DFT results

r2SCAN gives Ta12O33P in C2 a spontaneous magnetization of 0.016 T and a DOS spin polarization at EF of -49 %.

When Fe2NiAl (F-43m) is measured, the saturation moment per atom is 1.115 μB (inverse Heusler, Hg2CuTi type, SQUID magnetometry). r2SCAN predicts that Fe2NiAl in F-43m has a spontaneous magnetization of 1.27 T and a DOS spin polarization at EF of 25 %.

r2SCAN gives WAmBaKO6 in F-43m a spontaneous magnetization of 0.46 T.

r2SCAN predicts that Co3Ce2Ge5 in Ibam has a spontaneous magnetization of 0.007 T and a DOS spin polarization at EF of 54 %.

r²SCAN+U gives VRb2O3 in Cmcm a spontaneous magnetization of 0.11 T.

r²SCAN+U predicts that Pu2LiKO4 in Cmcm has a spontaneous magnetization of 0.93 T.

r2SCAN gives BiCe3Na4S8 in R-3m a spontaneous magnetization of 0.030 T.

r2SCAN gives ScCuEuSeS2 in Cmcm a spontaneous magnetization of 0.65 T.

r2SCAN predicts that NpBa2K2O6 in C2/m has a spontaneous magnetization of 0.050 T.

r2SCAN gives Ta4Ti in R-3m a spontaneous magnetization of 0.063 T and a DOS spin polarization at EF of 4 %.

r2SCAN predicts that Rh2SrSb2 in I4/mmm has a spontaneous magnetization of 0.093 T and a DOS spin polarization at EF of -7 %.

r2SCAN predicts that VNiK2S4 in Fddd has a spontaneous magnetization of 0.059 T.

r2SCAN gives TiRuAs in Ima2 a spontaneous magnetization of 0.080 T and a DOS spin polarization at EF of 1 %.

r²SCAN+rVV10 gives C12H12CoN10O2 in Aea2 a spontaneous magnetization of 0.096 T.

r2SCAN gives CuRhNi2N in P4/mmm a spontaneous magnetization of 0.076 T and a DOS spin polarization at EF of -1 %.

r²SCAN+U gives CrCd2LiF8 in Cmmm a spontaneous magnetization of 0.22 T.